Q: What does PBEsol give for CaTiCd₄Sb₄ in P2/m, #10 (ε_[010] = +2.4%, uniaxial)?
A: The volume is 26 Å³/atom.

Q: What does vdW-DF-cx give for h-BN in P63/mmc (+1% uniaxial strain along [1-100])?
A: The volume is 9 Å³/atom.
Experimentally, unstrained BN (P63/mmc) has a volume of 9.04 Å³/atom (diffraction).

Q: What does PBE+U give for HfTiO<sub>2</sub>S<sub>2</sub> in #65 (pressurized to 4 GPa)?
A: The volume is 15 Å³/atom.

Q: What does r²SCAN give for BaSnNb<sub>2</sub>O<sub>6</sub> in #123 (pressurized to 10 GPa)?
A: The volume is 13 Å³/atom.

Task: estimate the rev-vdW-DF2 result for GeBiSb<sub>3</sub>Te<sub>7</sub> in #156 ((0001) biaxial strain, ε = +2%).
Answer: volume 33 Å³/atom

Task: estimate the PBEsol result for GaAlSb<sub>2</sub> in #115.
Answer: volume 29 Å³/atom

Task: estimate the PBE result for PbB<sub>2</sub>GeO<sub>6</sub> in #148 ((0001) biaxial strain, ε = +3%).
Answer: volume 12 Å³/atom

Task: estimate the PET-OMat-S+D3(BJ) (machine-learned potential) result for α-anhydrous magnesium chloride.
Answer: volume 22 Å³/atom
In the lab, it shows a volume of 21.88 Å³/atom (diffraction).

Task: estimate the MACE-MPA-0 (machine-learned potential) result for TiSiC2 in P63mc.
Answer: volume 12 Å³/atom

Q: What does MACE-MPA-0 (machine-learned potential) give for TiSi<sub>3</sub>O<sub>8</sub> in #5?
A: The volume is 17 Å³/atom.

Q: What does PBEsol give for HfNb<sub>2</sub>CN<sub>2</sub> in #15?
A: The volume is 11 Å³/atom.

Task: estimate the PET-OMat-S (machine-learned potential) result for Si<sub>2</sub>As<sub>2</sub>O in #36.
Answer: volume 21 Å³/atom